PBEsol run on rock-salt RbH in Fm-3m, (110) surface, 12.6 Å film finished: calculated direct band gap = 2.579 eV; vs measured: bulk RbH (Fm-3m): band gap = 4.91 eV (powder, optical transmission)
PBE run on cotunnite-type CaF₂, (010) surface plane, 7.3 Å thick finished: valence band maximum below the vacuum level = 8.0 eV; vs measured: CaF2 (Fm-3m): ionisation energy = 11.96 eV (printed as work function, counted from valence band top)
PBE run on HfNb₃N₄ in Imm2 finished: density of states N(E) averaged over approximately EF ± 0.2 eV = 0.349 states/eV per atom
PBEsol run on NaTlO₂ in R3̄m, cadmium dopant on a thallium site, sublattice concentration 1/7 finished: total magnetic moment per cell = 1 Bohr magnetons, maximum local spin moment = 0.119 Bohr magnetons
r2SCAN run on CdGePAs in R3m finished: V/N = 25 Å^3/atom
SCAN run on Cd₆Te₅Se in P31m, (101̄0) surface plane, 6.9 Å thick finished: calculated E_gap = 1.9 eV
PBE run on C40 TaSi2 in P6422 finished: V/N = 15 Å^3/atom; vs measured: volume = 14.47 Å³/atom (diffraction)
GLLB-SC run on ZnPS3 in C2/m finished: hole eff. mass (directional harmonic avg.) = 0.715 m0
MACE-MPA-0 (machine-learned potential) run on YScTa₂O₈ in P1 finished: bulk elastic modulus = 174 GPa
PBEsol+D3(BJ) run on AgInSe2 in P4/nmm, (100) surface, 3.9 Å film finished: density of states N(E) averaged over approximately EF ± 0.2 eV = 0.230 states/eV per atom
PBEsol run on 2H-AlN, tin dopant on an aluminum site, sublattice concentration 1/24 (remark: doubtful: it includes the strain energy of another functional's geometry) finished: energy of substitution = 5.6 eV
PBE run on Zn₃PbSn₂As₅P in I2₁2₁2₁ finished: V/N = 26 Å^3/atom